{"compound": "Fe4CoAl2", "space_group": "#166", "method": "vdW-DF2", "volume [Å^3/atom]": 12.3}
{"compound": "ThCr2Si2-type GdIr2Si2", "method": "SevenNet-0 (machine-learned potential)", "remark": "not the ground state", "volume [Å^3/atom]": 16.8}
{"compound": "Sc2N", "space_group": "R-3m", "method": "r2SCAN meta-GGA", "volume [Å^3/atom]": 16.1}
{"compound": "BaCuAuP4", "space_group": "#43", "method": "MACE-MPA-0 (machine-learned potential)", "volume [Å^3/atom]": 22.5}
{"compound": "K2TlInAu4I8", "space_group": "#16", "method": "r2SCAN meta-GGA", "volume [Å^3/atom]": 39.3}
{"compound": "NbV2Cr", "space_group": "#12", "method": "PET-OMat-S (machine-learned potential)", "volume [Å^3/atom]": 14.3}
{"compound": "BaSr2Mn2Si4O14", "space_group": "#5", "method": "DFT (PBEsol)", "volume [Å^3/atom]": 12.7, "observed": "volume 12.65 Å³/atom (diffraction)"}
{"compound": "K2Sn3Te5", "space_group": "#12", "method": "HSE06 hybrid DFT", "volume [Å^3/atom]": 38.0}
{"compound": "TiW4", "space_group": "#87", "method": "r2SCAN meta-GGA", "volume [Å^3/atom]": 15.8}
{"compound": "KAu3Sn3", "space_group": "#59", "method": "r2SCAN+SOC", "volume [Å^3/atom]": 24.1, "observed": "volume 23.64 Å³/atom (293 K, diffraction)"}
{"compound": "TaRu2Ge", "space_group": "I4/mmm", "method": "r2SCAN+SOC", "volume [Å^3/atom]": 14.6}
{"compound": "ZrTi3Ge2", "space_group": "#42", "method": "BLYP", "volume [Å^3/atom]": 18.1}
{"compound": "Sc4Ni3Sn", "space_group": "#12", "method": "HSE06 hybrid DFT", "volume [Å^3/atom]": 17.3}
{"compound": "Ca2Ag4Sn3Ge", "space_group": "Amm2", "method": "r2SCAN meta-GGA", "volume [Å^3/atom]": 23.5}
{"compound": "TaPd3", "space_group": "#194", "method": "r2SCAN+SOC", "volume [Å^3/atom]": 15.2, "observed": "TaPd3 (I4/mmm): volume 15.01 Å³/atom (diffraction)"}
{"compound": "RhPt2Cu8", "space_group": "#12", "method": "MACE-MPA-0 (machine-learned potential)", "volume [Å^3/atom]": 13.0}